In the lab, Mg0.5Zn0.5O (alloy, P63mc) shows a band gap of 4.5 eV (film). r2SCAN+rVV10 predicts that ordered Mg0.5Zn0.5O in P-4m2, No. 115 has a theoretical smallest direct gap of 2.481 eV.
DFT (PBEsol) predicts that a two-dimensional crystal of Nb1 Se4 Sn1 has a density of states within about 0.2 eV of the Fermi level of 0.438 states/eV per atom.
Experiment gives Co (Fm-3m) a Young's modulus of 199.7 GPa (β (fcc), 298 K), a C11 of 225 GPa (298 K), a C12 of 160 GPa (298 K), a C44 of 92 GPa (298 K) and a Poisson's ratio of 0.337 (β (fcc), 298 K). Experiment gives Co (P63/mmc) a shear modulus of 76.532 GPa. SevenNet-0 (machine-learned potential) predicts that Co in Fm-3m has a shear modulus (Hill average) of 56.43 GPa, a Young's modulus (Hill average) of 146.8 GPa, an elastic constant C11 of 168.5 GPa, an elastic constant C12 of 99.45 GPa, an elastic constant C44 of 78.41 GPa and a Poisson's ratio (Hill average) of 0.300.
DFT (PBEsol) gives Al3 Co1 in P4/mmm, No. 123 (ε_biax = +1.6% in the (001) plane) a density of states within about 0.2 eV of the Fermi level of 0.501 states/eV per atom, a mean Fermi velocity of 5.303 10⁵ m/s, an energy relative to the unstrained cell of 4.735 meV/atom and a mean in-plane stress, positive in tension of 3.114 GPa.
Experimentally, AuAl2 (Fm-3m) has a melting point of 1061 °C (congruent, Smith thermal analysis). DFT (PBEsol) gives purple plague (AuAl2) in Fm-3m a density of states within about 0.2 eV of the Fermi level of 0.303 states/eV per atom, a mean Fermi velocity of 10.90 10⁵ m/s and a melting point of 1218 K.
mBJ predicts that Ge1 Si5 in I-4m2, No. 119 has a theoretical smallest direct gap of 1.266 eV.
MACE-MPA-0 (machine-learned potential) gives ordered Ta0.5Nb0.5MoP2 in Amm2, No. 38 (ε_biax = -1.5% in the (001) plane) a volume of 14.6 Å³/atom.
DFT-LDA gives ordered Bi2S1.5Te1.5 in R3m, No. 160 (uniaxial strain ε = +2% along [1-100]) (remark: doubtful: the gap is so narrow that the bands may be inverted) a mean electron mass of 0.17 m_e.
DFT-LDA gives cubic CdTe an energy relative to the wurtzite structure of -2.41 meV/atom.
DFT-LDA predicts that Re1 Ru9 in P-6m2, No. 187 (ε_biax = -0.5% in the (0001) plane) has a density of states within about 0.2 eV of the Fermi level of 0.774 states/eV per atom, an energy relative to the unstrained cell of 2.029 meV/atom and a mean in-plane stress, positive in tension of -4.012 GPa.
rSCAN gives ordered InTe0.5Se0.5 in P-6m2, No. 187 a theoretical smallest direct gap of 0.364 eV.
DFT-LDA gives Cr1 Hf2 N3 in C2/c, No. 15 a density of states within about 0.4 eV of the Fermi level of 0.438 states/eV per atom, a spin polarisation near the Fermi level of -0.55 % and a largest spin moment on one atom of 1.824 μB.
DFT (PBE) gives a two-dimensional crystal of Pt1 S8 Sn2 V1 (strained +0.8% along both in-plane axes) a net moment of 0.08 μB/atom.
DFT (PBEsol) gives Co1 Fe2 Mn1 in Cmmm, No. 65 (ε_biax = +3% in the (100) plane) a lattice constant a of 2.678 Å, a lattice constant b of 4.068 Å, a lattice constant c of 8.170 Å, a density of 8.415 g/cm³, a mean distance to the nearest neighbour of 2.435 Å and a shortest distance from Fe to its first shell of neighbours of 2.435 Å.
DFT (PBE) gives Al5 Cu2 Ir1 Ni2 in Cm, No. 8 ((001) biaxial strain, ε∥ = +2%, ε⊥ = 0) a density of states within about 0.2 eV of the Fermi level of 0.377 states/eV per atom, an energy relative to the unstrained cell of 10.56 meV/atom and a mean in-plane stress, positive in tension of 5.870 GPa.
PET-MAD-S 1.6 (machine-learned potential) gives C3 Nb4 Si1 in P63/mmc, No. 194 a volume of 12.6 Å³/atom.
PBE+D3(BJ) predicts that Br2 Cr1 in P42/mnm, No. 136 has a theoretical band gap of 0.00 eV.
DFT (PBEsol) predicts that a two-dimensional crystal of O1 Sn1 (uniaxial strain of +0.5% parallel to the shortest primitive vector) has a theoretical smallest direct gap of 3.212 eV.
r2SCAN meta-GGA predicts that Al3 O6 Y1 in C2/m, No. 12 (ε_biax = -1.2% in the (001) plane) has a volume of 11.2 Å³/atom.
DFT (PBEsol) gives ordered Hf0.6Ti0.4N in R-3m, No. 166 (+2% [0001] uniaxial strain, lateral dimensions fixed) a density of states within about 0.2 eV of the Fermi level of 0.395 states/eV per atom, an energy relative to the unstrained cell of 5.966 meV/atom and a uniaxial stress, positive in tension of 9.137 GPa.
DFT (PBEsol) gives a two-dimensional crystal of Te2 W1 (uniaxial ΔL/L0 = +0.8% along the in-plane direction orthogonal to a shortest lattice vector) an energy relative to the unstrained cell of 0.577 meV/atom and a uniaxial stress, positive in tension of 0.741 N/m.
DFT (PBE) predicts that As1 Nb1 Te4 in Cmmm, No. 65 (at 0.5 gigapascals) (remark: doubtful) has a density of states within about 0.2 eV of the Fermi level of 0.440 states/eV per atom.
PET-MAD-S 1.6 (machine-learned potential) predicts that Cd4SSe2Te in Cm (-2% uniaxial strain along [010]) has a volume of 29.2 Å³/atom.
DFT (PBEsol) predicts that As1 K1 Mg1 in P4/nmm, No. 129 (remark: doubtful) has a hole mass (harmonic mean over directions) of 0.631 m_e.